DFT results

MACE-MPA-0 (machine-learned potential) run on SnZnCu₂S₄ (No. 121), +1.5% strain applied along the [001] axis finished: atomic volume = 20.5 A^3/atom [lab value: unstrained SnZnCu2S4 (I-4): volume = 20.02 Å³/atom (293 K, diffraction)]
DFT (PBEsol) run on CsCl-type RuHf finished: compression modulus = 215 GPa
PET-OMat-S (machine-learned potential) run on Si₂CGe (No. 156), (11-20) in-plane biaxial strain of +0.8% finished: atomic volume = 15.4 A^3/atom
DFT (PBE) run on Cr₂CuO₄ (No. 227) finished: largest local spin magnetic moment μ_spin = 2.243 μB [lab value: Cr2CuO4 (Fddd): ordered moment = 2.61 μB (for Cr, 2 K, neutron powder diffraction)]
DFT (PBE) run on Pt₈Ge₃Si₅ (No. 6), -1% strain applied along the [100] axis finished: density of states N(E) averaged over approximately E_F ± 0.4 eV = 0.290 states/eV per atom, ΔE vs. the undeformed cell = 0.787 meV per atom, tension-positive uniaxial stress = -1.716 GPa
DFT (PBE) run on ZrWGe₂Si₂ (No. 38) finished: density of states N(E) averaged over approximately E_F ± 0.4 eV = 0.352 states/eV per atom
rVV10 run on Ge2BiGaTe5 (P3m1), at 3 GPa finished: unit-cell parameter a = 4.218 Å, c = 16.66 Å, density = 6.871 g cm⁻³, average nearest-neighbor distance = 2.944 Å, average nearest-neighbor distance at the 6-coordinate Bi site = 3.161 Å
PBE+rVV10L run on HfZrO4 (P21/m) finished: calculated smallest valence-to-conduction band gap at the same k-point = 4.346 eV
DFT (PBEsol) run on GaAl₃O₆ (No. 146), at 4 GPa finished: calculated E_gap = 4.95 eV [lab value: GaAl3O6 (alloy, R-3c): band gap = 7.88 eV (film, XPS energy-loss onset)]
WC run on LiGaNb2O6 (Pmm2), at 8 GPa finished: density of states N(E) averaged over approximately E_F ± 0.2 eV = 0.393 states/eV per atom
MACE-MPA-0 (machine-learned potential) run on Al₃Ga₃N₂As₄ (No. 156) finished: compression modulus = 75 GPa
DFT (PBE) run on GeZrO3 (P4mm) finished: calculated E_gap = 1.51 eV
PET-OMAD-S (machine-learned potential) run on AlCdZr₄C₂ (No. 187) finished: atomic volume = 17.4 A^3/atom
TPSS run on RePtSe₂Te₂ (No. 6) (remark: doubtful: it includes the strain energy of another functional's geometry) finished: E_form = -0.04 eV/atom
PBE+U run on Nb₂VNiO₈ (No. 8) finished: unit-cell parameter a = 9.112 Å, lattice constant b = 6.692 Å, c = 6.118 Å, angle between the a and c axes of the conventional cell = 132.0 degrees
PET-OMAD-S (machine-learned potential) run on TiNa₄P₂O₉ (No. 67), +2% strain applied along the [001] axis finished: atomic volume = 13.2 A^3/atom